KZn4AsP2 in R-3m
functional: r2SCAN meta-GGA
theoretical density: 4.41 g/cc
formation energy ΔE_cp relative to the most competing phases: -4 meV per atom
atomization energy per atom: 2.45 eV atom⁻¹

ScWC2 in P6_3/m
functional: DFT (PBEsol)
shear modulus G: 151 GPa
E: 380 GPa

In2TiF6 in Fm-3m
functional: r²SCAN+rVV10
heat of formation: -2.85 eV atom⁻¹

Na2Sr2Ti4VSi2O16(PO4) in C2
functional: r2SCAN meta-GGA
heat of formation: -3.06 eV atom⁻¹

wolframite-type GaTaO4 in P2/c
functional: DD-r²SCANH with spin-orbit coupling
DD-r2SCANH minimum direct gap minus fundamental gap: 0.20 eV

Zr4CON2 in I4/mmm
functional: r2SCAN meta-GGA
net spin moment: 0.00 Bohr magnetons per atom

Mn2FeSbO6 in R3
functional: r²SCAN+U
heat of formation: -1.87 eV atom⁻¹

Si7AsH7 in Pm
functional: r²SCAN+rVV10
calculated band gap: 2.14 eV

GeTeS in I2_12_12_1
functional: r2SCAN meta-GGA
optical dielectric constant calculated with r2SCAN: 7.73

Mg2Rh5GeB2 in P4/mbm
functional: r2SCAN meta-GGA
net spin moment: 0.00 Bohr magnetons per atom

MoO3 in P31c
functional: HSE06 hybrid DFT
calculated minimum direct energy gap: 3.71 eV
expt.: MoO3 (orthorhombic alpha-MoO3, Pnma): smallest direct gap 3.2 eV (nanostructure, diffuse reflectance spectroscopy)

MgNiH2 in P4/mmm
functional: r2SCAN meta-GGA
net spin moment: 0.00 Bohr magnetons per atom